Calculated properties

L10 AuAg in P4/mmm (-3% uniaxial strain along [100]) was studied in PBE+D3(BJ), where its volume equals 16.8 Å³/atom.
Ir2GeSi in Pmn21 was studied in r²SCAN, where its electronic DOS in a window of about ±0.2 eV centered on the Fermi energy equals 0.445 states/eV per atom.
Within GGA-PBEsol, GeSeSnTe in Amm2 (biaxially strained by -1.5% in the (001) plane) is found to have a volume of 25.4 Å³/atom.
AlPS4 in I-4 was studied in r²SCAN, where its m$_e$* equals 0.84 m_e.
stishovite (O$_2$Si) in P4$_2$/mnm (+6.75% [001]/[110] shear strain) was studied in r²SCAN, where its calculated minimum direct energy gap equals 6.160 eV. In the lab, unstrained O2Si (P42/mnm) shows an optical gap of 8.75 eV (single crystal, 290 K, optical absorption threshold).
WCo2 in I4/mmm was studied in GGA-PBEsol, where its electronic DOS in a window of about ±0.2 eV centered on the Fermi energy equals 1.296 states/eV per atom, its mean Fermi speed equals 2.723 10⁵ m/s, its spin polarization P close to the Fermi level equals -38.99 % and its highest spin magnetic moment among all atomic sites equals 1.076 μB.
Within GGA-PBEsol, GeMgN$_4$Si$_2$ in I$\bar{4}$ is found to have a volume of 11.4 Å³/atom.
Within r2SCAN+rVV10, NbW2MoS8 in Pmm2 (+2% biaxial strain in the (010) plane) is found to have an electronic DOS in a window of about ±0.4 eV centered on the Fermi energy of 0.209 states/eV per atom.
gallium aluminum nitride (GaAl$_3$N$_4$) in P$\bar{4}$3m was studied in r²SCAN (remark: without LO-TO splitting), where its highest Γ-point phonon frequency equals 726 cm⁻¹.
lanthanum lutetium oxide (LaLuO$_3$) in P3m1 was studied in r2SCAN+rVV10 (remark: doubtful), where its m$_e$* equals 1.22 m_e.
Within GGA-PBEsol, sinoite (N$_2$OSi$_2$) (-4.5% biaxial strain in (010), no Poisson relaxation) is found to have a m$_h$* (harmonic average over directions) of 1.614 m_e, an elastic strain energy of 50.09 meV per atom and a mean biaxial stress (tension positive) of -14.92 GPa.
Ge2Ga2Te5 in P-3m1 was studied in WC (remark: doubtful: it includes the strain energy of another functional's geometry), where its formation energy equals -0.14 eV per atom.
Within r²SCAN, cubic CZr is found to have a volume of 13.0 Å³/atom. When it is measured, the volume is 12.98 Å³/atom (298 K, diffraction).
Within GGA-PBEsol, magnesium cadmium mercury sulfide (MgCd$_2$HgS$_4$) in P1 is found to have a volume of 24.4 Å³/atom.
LuYNi4Si4 in C2/m (+0.75% biaxial strain in the (001) plane) was studied in GGA-PBEsol, where its distance from Si to its farthest first-shell neighbor equals 2.392 angstrom and its strain component in the direction normal to (001) equals -0.549 %.
indium iron oxide (InFe$_3$O$_6$) in R3 (biaxially strained by +1.5% in the (0001) plane) was studied in GGA-PBEsol, where its net magnetization equals 0.50 Bohr magnetons per atom.